DFT results

NaCl-type gallium(III) nitride
functional: GFN1-xTB (tight binding)
volume: 11.0 Å³/atom
measured: GaN (P63mc): volume 11.52 Å³/atom (diffraction)

Bi2CeAg3 (#164)
functional: mTASK
remark: doubtful: so small a gap may close between the k-points
calculated band gap: 0.03 eV

NiAg<sub>2</sub>Cu<sub>3</sub> (P2/m)
functional: optB86b-vdW
density of states within about 0.2 eV of the Fermi level: 0.429 states/eV per atom

Ba<sub>3</sub>SrTa<sub>2</sub>O<sub>9</sub> (P-3m1), -2% isotropic strain within the (0001) plane
functional: HSE06
calculated band gap: 4.95 eV

YZnPO (R-3m)
functional: r²SCAN
volume: 16.4 Å³/atom

Hf<sub>2</sub>CN (Pmma)
functional: PBEsol
volume: 11.8 Å³/atom

lithia (Li<sub>2</sub>O) (P4<sub>2</sub>/mnm), +1% isotropic strain within the (001) plane
functional: HSE06
calculated band gap: 5.04 eV
measured: unstrained Li2O (Fm-3m): band gap 8.0 eV (single crystal)

NbRh5 (Cmmm)
functional: HISS
lowest optical phonon at the zone centre (negative if imaginary): 150.8 cm⁻¹